{"compound": "HfZrCN", "space_group": "P4/mmm", "method": "GGA-PBE", "mean atomic volume [A^3/atom]": 12.4}
{"compound": "AlBN2", "space_group": "Pmma", "method": "rVV10", "mean atomic volume [A^3/atom]": 12.1}
{"compound": "TaNbN", "space_group": "P3m1", "system": "uniaxial strain ∥ [0001]: -0.5%", "method": "GGA-PBEsol", "lattice parameter a [Å]": 3.102, "unit-cell edge length c [Å]": 4.786, "mass density [g/cm3]": 11.98, "mean NN distance [Å]": 2.151, "shortest bond length from N to its first coordination sphere [Å]": 2.148, "maximum first-shell bond length around nitrogen [Å]": 2.159}
{"compound": "B1 indium mononitride", "method": "PW91", "DOS(EF) [states/eV per atom]": 0.013}
{"compound": "orthorhombic platinum monosilicide", "space_group": "Pnma", "method": "GGA-PBE", "incompressibility [GPa]": 172}
{"compound": "Ba8Bi4OH2", "space_group": "I4/mmm", "method": "GGA-PBEsol", "C33 [GPa]": 66.37, "C44 [GPa]": 15.54, "VRH Poisson's ratio": 0.248, "speed of sound (longitudinal, polycrystalline) [km s⁻¹]": 3.093, "transverse acoustic velocity vT in polycrystalline form [km s⁻¹]": 1.791, "θD from the mean sound velocity [K]": 182.8}
{"compound": "VSnS4", "space_group": "Cmmm", "system": "under 2 GPa", "method": "AM05", "mean atomic volume [A^3/atom]": 20.2}
{"compound": "BaCoWSnO6", "space_group": "F-43m", "method": "GGA-PBEsol", "DOS within ~0.2 eV of EF [states/eV per atom]": 0.448, "spin polarisation in the vicinity of the Fermi level [%]": -99.82, "largest single-site spin moment (m_max) [μB]": 2.599}
{"compound": "α-lithium aluminium oxide", "space_group": "R-3m", "lab value": "LiAlO2 (P41212): volume = 10.43 Å³/atom (345 K, diffraction)", "method": "PET-OMat-S (machine-learned potential)", "mean atomic volume [A^3/atom]": 8.3}
{"compound": "AgCu2In", "space_group": "Pm", "method": "SevenNet-l3i5 (machine-learned potential)", "lowest zone-centre optic mode frequency (negative when imaginary) [cm-1]": 61.14}
{"compound": "LiPt7", "space_group": "Fm-3m", "system": "uniaxial strain ∥ [110]: -0.8%", "method": "r²SCAN", "mass density [g/cm3]": 19.27, "mean NN distance [Å]": 2.736, "shortest bond length from Li to its first coordination sphere [Å]": 2.736, "maximum first-shell bond length around lithium [Å]": 2.762, "strain averaged over the two transverse directions [%]": 0.261}
{"compound": "PbCdS2", "space_group": "R-3m", "method": "PBEsol+D3(BJ)", "computed Eg^dir [eV]": 1.036}